DFT results

1. CrSeBr (chromium selenide bromide) in P3m1, no. 156, neutral V_Se, 27-atom cell: optB86b-vdW+U theoretical widest gap near the Fermi level 0.771 eV, theoretical gap between filled and empty levels 0.000 eV
2. NaSrBO3 (sodium strontium orthoborate) in P21/c, no. 14, Mg_Na, 1 in 8: r2SCAN theoretical widest gap near the Fermi level 4.361 eV, theoretical gap between filled and empty levels 0.000 eV
3. ordered Ga0.375Al0.625P0.5As0.5 in R3m, no. 160, neutral V_Al (site 3 of 5), 48-atom cell: B3LYP (remark: doubtful: the moment doesn't fit the electron count, so bands are partly filled on this k-mesh) theoretical widest gap near the Fermi level 0.865 eV, theoretical gap between filled and empty levels 0.000 eV, net spin moment of the cell 2.5 μB, largest spin moment on one atom 0.400 μB
4. ordered In0.5Ga0.375Al0.125P in Pm, no. 6: PBEsol theoretical widest gap near the Fermi level 0.943 eV, theoretical gap between filled and empty levels 0.943 eV
5. GaInO3 II: HSE12s theoretical widest gap near the Fermi level 3.625 eV, theoretical gap between filled and empty levels 3.625 eV; vs experiment: GaInO3 (β-Ga2O3 type, C2/m): band gap = 3.3 eV (approximate)
6. β-CdUO4, neutral O_i, 24-atom cell: N12 theoretical widest gap near the Fermi level 1.706 eV, theoretical gap between filled and empty levels 1.706 eV
7. PtFr2Cl6 in Fm-3m, no. 225: HSE06 theoretical widest gap near the Fermi level 3.501 eV, theoretical gap between filled and empty levels 3.501 eV
8. BaNb2O6 (barium metaniobate) in Pbam, no. 55, Ir_Nb, 1 in 8: HSE06 theoretical widest gap near the Fermi level 1.537 eV, theoretical gap between filled and empty levels 1.537 eV, net spin moment of the cell 2 μB, largest spin moment on one atom 0.978 μB; vs experiment: undoped BaNb2O6 (C2221): band gap = 3.77 eV (powder, diffuse reflectance)
9. InAl4P2As3 in I-4m2, Zn substituting for In, 1 in 5: r²SCAN+rVV10 (remark: doubtful: the moment doesn't fit the electron count, so bands are partly filled on this k-mesh) theoretical widest gap near the Fermi level 1.467 eV, theoretical gap between filled and empty levels 0.000 eV
10. SnIn2MgAs4 in I-42m, no. 121, Ag_Mg, 1 in 5: TASK theoretical widest gap near the Fermi level 0.844 eV, theoretical gap between filled and empty levels 0.000 eV
11. NH4At in P-43m, no. 215, O_N, 1 in 8: DD-RSH-CAM (remark: doubtful: the moment doesn't fit the electron count, so bands are partly filled on this k-mesh) theoretical widest gap near the Fermi level 2.841 eV, theoretical gap between filled and empty levels 0.000 eV, net spin moment of the cell 0.750 μB, largest spin moment on one atom 0.041 μB
12. NaCsPH in P3m1, no. 156, Ge_P, 11.1% Ge: PBEsol+D3 theoretical widest gap near the Fermi level 0.363 eV, theoretical gap between filled and empty levels 0.000 eV
13. SrHfO3 (strontium hafnium oxide) in R-3c, no. 167: r2SCAN theoretical widest gap near the Fermi level 4.719 eV, theoretical gap between filled and empty levels 4.719 eV; vs experiment: SrHfO3 (cubic perovskite, Pm-3m): band gap = 6.1 eV
14. beta-HgS in F-43m, Zn substituting for Hg, 3.7% Zn: HSE06 (remark: doubtful: differences from other cells or methods may come from unequal k-meshes, smearings or other settings) theoretical widest gap near the Fermi level 0.527 eV, theoretical gap between filled and empty levels 0.527 eV; vs experiment: HgS (F-43m): optical gap = 0.54 eV (film, absorption edge from transmission and reflection)
15. AlFeF6 in P-31c, no. 163, neutral V_Al, 48-atom cell: r2SCAN theoretical widest gap near the Fermi level 1.696 eV, theoretical gap between filled and empty levels 0.000 eV
16. AlBAs2 in R3m: LAK theoretical widest gap near the Fermi level 1.127 eV, theoretical gap between filled and empty levels 1.127 eV
17. beta-carborundum, Cd_Si, 1 in 27: LDA (remark: doubtful: the moment doesn't fit the electron count, so bands are partly filled on this k-mesh) theoretical widest gap near the Fermi level 0.752 eV, theoretical gap between filled and empty levels 0.000 eV; vs experiment: undoped SiC (3C, F-43m): band gap = 2.2 eV (bulk)
18. MoMgN2 in P63/mmc, no. 194: LDA (VWN) theoretical widest gap near the Fermi level 0.747 eV, theoretical gap between filled and empty levels 0.747 eV
19. NaNbO3 (sodium metaniobate) in R3c, no. 161, neutral F_i, 40-atom cell: r2SCAN theoretical widest gap near the Fermi level 2.000 eV, theoretical gap between filled and empty levels 2.000 eV; vs experiment: undoped NaNbO3 (Pbcm): band gap = 3.4 eV (photoconductivity)
20. Bi6TeO12 in R-3: DD-r²SCANH theoretical widest gap near the Fermi level 4.429 eV, theoretical gap between filled and empty levels 4.429 eV
21. WCdBa2O6 in I4/m, no. 87, Ca_Ba, 1 in 6: HSE06 theoretical widest gap near the Fermi level 4.652 eV, theoretical gap between filled and empty levels 4.652 eV
22. GeSi5 in P2/c, no. 13: LDA theoretical widest gap near the Fermi level 0.510 eV, theoretical gap between filled and empty levels 0.510 eV
23. Bi4Ta2O11 in P-1, S substituting for O (site 4 of 11), 1 in 22: HSE06 theoretical widest gap near the Fermi level 3.687 eV, theoretical gap between filled and empty levels 3.687 eV
24. ordered Mg0.625Cd0.375S in P-4, no. 81: DD-r²SCANH theoretical widest gap near the Fermi level 4.237 eV, theoretical gap between filled and empty levels 4.237 eV